Calculated properties

r2SCAN meta-GGA run on Pr₂Lu₃Au₄ in P6₃/mcm, #193 finished: V/N = 25.7 Å^3/atom
r2SCAN meta-GGA run on TiMnCoSi in P42/mmc finished: V/N = 11.5 Å^3/atom
r2SCAN meta-GGA run on NaMn₂PO in P4mm, #99 finished: V/N = 17.4 Å^3/atom
DFT (PBE) run on Zr2ZnGa6 in Pmmm, no spin finished: V/N = 17.6 Å^3/atom
r2SCAN meta-GGA run on LiCoO₂ in P-1, #2 finished: V/N = 8.0 Å^3/atom; vs experimental value: LiCoO2 (R-3m): volume 8.04 Å³/atom (298 K, diffraction)
DFT (PBE) run on CoBe in Pm-3m finished: V/N = 8.7 Å^3/atom; vs experimental value: volume 8.85 Å³/atom (diffraction)
r2SCAN meta-GGA run on MgB2O4 in C2 finished: V/N = 9.6 Å^3/atom
r2SCAN meta-GGA run on Lu₂MgS₄ in Fd-3m, #227 finished: V/N = 23.5 Å^3/atom; vs experimental value: volume 23.44 Å³/atom (diffraction)
DFT (PBE) run on CaCrO₂ in P2/c, #13 finished: V/N = 12.9 Å^3/atom
r2SCAN meta-GGA run on RbNbWO6 in P3 finished: V/N = 16.7 Å^3/atom
rev-vdW-DF2 run on Ti₂IrH₂ in I4/mmm, #139 finished: V/N = 10.2 Å^3/atom
r2SCAN meta-GGA run on U₃Mn₂FeGe₃ in Imm2, #44 finished: V/N = 19.6 Å^3/atom